With HSE06, we obtain for orthorhombic BaYCuTe₂S [Cmcm] a theoretical least direct gap of 1.81 eV. Calculations on rhombohedral LaMn₆SiO₁₂ [R3̄] (double counting: following, kelvin: 600) with PBEsol+DMFT at 600 K, paramagnetic yield a paramagnet's gap by DMFT of 0.0 eV, a paramagnet's largest lasting local moment along one axis by DMFT of 4.2 μB and a largest instantaneous local moment along one axis by DMFT of 4.26 μB. With r2SCAN, we obtain for scheelite CaWO₄ a density of 6.14 g/cm³, an energy above competing phases of -130 meV/atom and a cohesive energy of 6.43 eV/atom. Measurements on CaWO4 (I41/a) find a density of 6.1 g/cm³ (scheelite, single crystal). With r2SCAN, we obtain for hexagonal Lu₃MgAu₂In₃ intermetallic [P6̄2m] a net moment of 0.0 μB per atom. Calculations on RbGd2F7 [C2/m] with PBE yield a volume of 15 Å³ per atom. With r²SCAN+U, we obtain for tetragonal CrCl (chromium chloride) [P4/nmm] a density of 3.37 g/cm³ and an energy above competing phases of 464 meV/atom. With constrained RPA (on r²SCAN's bands without spin), we obtain for tetragonal Ni₂VO₄F [I4₁/amd] (bands: r2scan) a repulsion U in the frontier d bands by constrained RPA of 3.3 eV, a Hund's coupling J in the frontier d bands by constrained RPA of 0.50 eV, a ratio U/W of the frontier d bands by constrained RPA of 2.07 and a ratio of the cost of moving an electron between two ions to its orbitals' spread by hopping of 2.79. Calculations on monoclinic RbMnF₅ (rubidium manganese fluoride) [C2/c] with r²SCAN+U yield a largest altermagnetic splitting of 0.09 eV, a mean altermagnetic splitting of 0.016 eV and a lead of the best altermagnetic order over the best other of 0.0 meV per magnetic atom. With HSE06, we obtain for orthorhombic Lu₂O₃ (lutetium oxide) [Pnma] (no spin) a volume of 13 Å³ per atom. Measurements on Lu2O3 (I213) find a volume of 13.94 Å³/atom (diffraction). Calculations on monoclinic RbFe₂Br₇ (rubidium iron bromide) [C2] with r2SCAN yield a magnetisation μ0M in r2SCAN of 0.00 T. With r²SCANh, we obtain for tetragonal K₄CdO₂F₂ [I4/mmm] a theoretical band gap of 3.1 eV. With r²SCAN+rVV10, we obtain for monoclinic HoScO₂Br₂ [P2/c] an energy of formation of -3.2 eV per atom. With PBE, we obtain for V3Ir11 [Cmmm] an energy of formation of -0.4 eV per atom. With r²SCAN+rVV10, we obtain for Pt4Se3S [P-42m] a volume of 21 Å³ per atom. Calculations on MnF2 [Fm-3m] with r²SCAN+U yield a density of 4.45 g/cm³ and an energy above competing phases of 27 meV/atom. Experimentally, MnF2 (P42/mnm) has a density of 3.98 g/cm³ (single crystal). Calculations on orthorhombic LiHgVO₄ (lithium mercury vanadium oxide) [I2₁2₁2₁] with r2SCAN yield a volume of 13 Å³ per atom. Calculations on monoclinic TaON [P2₁/m] with r2SCAN yield a theoretical least direct gap of 2.41 eV. In the lab, TaON (C2/m) shows a smallest direct gap of 2.59 eV (powder, optical). Calculations on rhombohedral CaFeO₃ (calcium iron oxide) [R3] with r2SCAN yield a volume of 12 Å³ per atom. With r2SCAN, we obtain for CoScS [Pnma] a net moment of 0.0 μB per atom. With r²SCAN+rVV10, we obtain for K4Hf3Sn2S10 [P-1] a net moment of 0.0 μB per atom. With r2SCAN, we obtain for Y3GaGe [Cmmm] a volume of 25 Å³ per atom. Calculations on trigonal Rb₂K₂Nb₄V₂O₁₇ [P3̄m1] with r²SCAN+rVV10 yield a volume of 15 Å³ per atom. Calculations on orthorhombic La₃Pt₄Ge₄ (lanthanum platinum germanide) [Immm] with r2SCAN yield a density of 10.50 g/cm³, an energy above competing phases of 28 meV/atom, a cohesive energy of 5.65 eV/atom and a states at Fermi level of 0.60 per eV per atom. Calculations on tetragonal Nb₂Co₂In intermetallic [P4/mbm] with r2SCAN yield a largest atomic moment of 1.14 μB, a magnetisation of 0.00 T, a size of the spin polarisation at Fermi level of 0.0 % and a lead of parallel spins over the best other order of -65 meV per magnetic atom.